Calculated properties

We ran G0W0 with the Bethe-Salpeter equation (from r2SCAN) on Si3Cl4F4 (space group P1) and found that its calculated optical gap by G0W0 and the Bethe-Salpeter equation is 3.01 eV, its energy of the lowest direct exciton by G0W0 and the Bethe-Salpeter equation is 3.05 eV and its calculated binding energy of the exciton that the optical gap counts is 1.24 eV. In experiments on RbCaF3 (Pm-3m), the band gap is 10.9 eV. We ran G0W0 with the Bethe-Salpeter equation (from r2SCAN) on RbCaF3 (space group Pm-3m) (remark: estimated for the indirect exciton, with the direct one at 9.91 eV) and found that its calculated optical gap by G0W0 and the Bethe-Salpeter equation is 9.78 eV. When barium lithium hydride (space group Pm-3m) is calculated with G0W0 with the Bethe-Salpeter equation (from r2SCAN) (remark: estimated for the indirect exciton, with the direct one at 4.45 eV), the calculated optical gap by G0W0 and the Bethe-Salpeter equation is 4.07 eV. We ran G0W0 with the Wannier-Mott model (from r2SCAN) on YGaS2 (space group R3m) (remark: estimated for the indirect exciton, with the direct one at 3.08 eV, and with the binding by the Wannier-Mott model) and found that its calculated optical gap by G0W0 and the Bethe-Salpeter equation is 2.08 eV.